Crystal & Symmetry & System & experiment & Functional & Result \\
\hline
TiHfCN & P4/mmm, tetragonal & +0.8% [001] uniaxial strain & - & PBE & theoretical bandgap energy 0.00 eV \\
ordered Mg$_{0.5}$Zn$_{0.5}$O & P3m1, trigonal & - & - & LDA & bulk modulus 142 GPa \\
HfSiSe (hafnium silicon selenide) & P4/nmm, tetragonal & under biaxial strain of -2% in the (001) plane & unstrained HfSiSe (P4/nmm): a = 3.63, c = 8.32 Å; unstrained HfSiSe (tetragonal, P4/nmm): density = 8.65 g/cm³ (X-ray density) & PBEsol & lattice parameter a 3.516 angstrom; c 8.367 angstrom; ρ 9.168 g/cm³; average nearest-neighbor distance 2.630 angstrom; shortest Se nearest-neighbour distance 2.702 angstrom; longest Se bond length in the first coordination shell 3.186 angstrom \\
YGa$_5$N$_6$ & Cm, monoclinic & - & - & PBEsol & ρ 5.848 g/cm³; average nearest-neighbor distance 1.962 angstrom; lattice parameter a 12.02 angstrom; unit-cell parameter b 3.276 angstrom; c 7.782 angstrom; angle β between the conventional lattice vectors a and c 104.7 ° \\
Cd$_4$SbB$_3$O$_{10}$ & Cm, monoclinic & biaxially strained by -3% in the (010) plane, cell otherwise fixed & - & LDA & electron effective mass 1.00 m_0 \\
Hf$_4$Co$_2$C & Fd-3m, cubic & - & - & PBE & formation energy from the elements -0.50 eV/atom \\
cubic germanium telluride & - & - & volume = 26.81 Å³/atom (diffraction) & BLYP & V/N 29.7 Å³/atom \\
TiSi$_2$O$_6$ & C2, monoclinic & under biaxial strain of -2% in the (001) plane & - & HSE06 & theoretical bandgap energy 6.03 eV \\